DFT results

Formula & Space group & Case & Functional & Remark & Result & measured \\
\hline
MgAg4Cd2Sn & R-3m & -1% uniaxial strain along [0001] & TPSS & - & D(E) averaged from about 0.2 eV below to about 0.2 eV above E$_{F}$ 0.267 states/eV per atom & - \\
AlLaO$_{3}$ & Imma, no. 74 & at 2 gigapascals & PET-OMAD-S (machine-learned potential) & - & average volume per atom 10.9 Å³ per atom & AlLaO3 (Pm-3m) at ambient pressure: volume = 11.08 Å³/atom (diffraction) \\
cubic BaSnO3 & Pm-3m & - & GW (G0W0@PBE) & - & calculated VBM–CBM gap 2.64 eV & band gap = 3.0 eV \\
MgZnO2 & P3m1 & - & PET-OMat-S (machine-learned potential) & - & average volume per atom 12.3 Å³ per atom & - \\
Zn2SSe & P-4m2 & - & DFT-HSE06 & - & calculated lowest direct band-gap energy E$_{dir}$ 2.841 eV & - \\
ZrCrSb2 & P-3m1 & - & SevenNet-l3i5 (machine-learned potential) & not the ground state & E$_{form}$ -0.31 eV/atom & - \\
C$_{2}$SiTa & P3m1, no. 156 & (0001) plane strained biaxially by +1%, remaining dimensions unchanged & DFT-PBE & - & D(E) averaged from about 0.4 eV below to about 0.4 eV above E$_{F}$ 0.336 states/eV per atom; elastic strain energy 3.462 meV/atom; average of the two in-plane principal stresses (tension taken as positive) 4.510 GPa & - \\
Ge$_{2}$Sb$_{2}$Te$_{5}$ & Cm, no. 8 & +1.2% [010] uniaxial strain & DFT-PBEsol & - & longest Ge bond length in the first coordination shell 3.221 Å; mean ε$_{trans}$ -0.047 % & - \\
ordered W$_{0.25}$Mo$_{0.75}$Se$_{0.75}$Te$_{1.25}$ & Pm, no. 6 & (001) biaxial strain, ε = +3% & DFT (LDA) & - & D(E) averaged from about 0.4 eV below to about 0.4 eV above E$_{F}$ 0.372 states/eV per atom & - \\
PtRh & R$\bar{3}$m, no. 166 & (0001) biaxial strain, ε = -1.6% & DFT-r2SCAN & - & calculated VBM–CBM gap 0.00 eV & - \\
MoN$_{2}$Zr & P4/mmm, no. 123 & - & DFT-PBEsol & - & average volume per atom 10.8 Å³ per atom & - \\
wurtzite MgTe & - & - & DFT-r2SCAN & - & lowest q = 0 optical phonon frequency ν$_{opt}$ (minus sign if imaginary) 41.85 cm^-1 & - \\